| Compound | Space group | System | Theory | Result | observed |
|---|---|---|---|---|---|
| VSSe | P3m1, No. 156 | (0001)-plane biaxial strain: +1% | PBE+D3(BJ) | density of states within about 0.4 eV of the Fermi level 0.488 states/eV per atom; spin polarisation near the Fermi level -17.19 %; largest spin moment on one atom 0.805 μB; energy relative to the unstrained cell 1.883 meV/atom; mean in-plane stress, positive in tension 1.851 GPa | - |
| delta3-molybdenum mononitride | - | - | GGA-PBEsol | volume 9.8 Å³ per atom | volume = 10.01 Å³/atom (diffraction) |